Calculated properties

| formula | symmetry | case | theory | remark | ω_max(Γ) [cm⁻¹] | expt. |
|---|---|---|---|---|---|---|
| Al2PAsO8 | Cmmm | [001], [100] shear strain component = +1.2% | HSE06 | without LO-TO splitting | 912 | - |
| Cd3Mn3S2Se4 | P-3m1 | - | PBEsol | not the ground state; without LO-TO splitting | 253 | - |
| Rh3In4 | Cmmm | - | PBEsol | without LO-TO splitting | 216 | - |
| Al3VO4Cl4 | Fmm2 | - | r2SCAN+D3(BJ) | without LO-TO splitting | 780 | - |
| chalcopyrite copper gallium diselenide | - | under biaxial strain of +1% in the (100) plane | HISS | without LO-TO splitting | 255 | unstrained CuGaSe2 (I-42d): highest zone-centre phonon = 257 cm⁻¹ (polarised infrared reflectivity) |
| BaPdTe | F-43m | keeping the CaPdTe lattice | PBEsol | without LO-TO splitting | 178 | - |
| Cu2HgSnS4 | I-42m | +1% uniaxial strain along [110] | PET-OMat-S (machine-learned potential) | without LO-TO splitting | 319 | - |
| titanium monosilicide | P4/mmm | keeping the TiAl lattice | rev-vdW-DF2 | without LO-TO splitting | 268 | - |
| ordered In0.4Al0.6P | I-4m2 | under 1 GPa pressure | HSE06 | without LO-TO splitting | 461 | - |
| TaNbPt2Au8 | C2/m | keeping the TaNbPt2Pd8 lattice | PET-OMat-S (machine-learned potential) | without LO-TO splitting | 228 | - |
| Ba2Ir2AgRhB4 | C222 | - | PBEsol | without LO-TO splitting | 648 | - |
| In2AsBi | I-42d | - | PBEsol | without LO-TO splitting | 206 | - |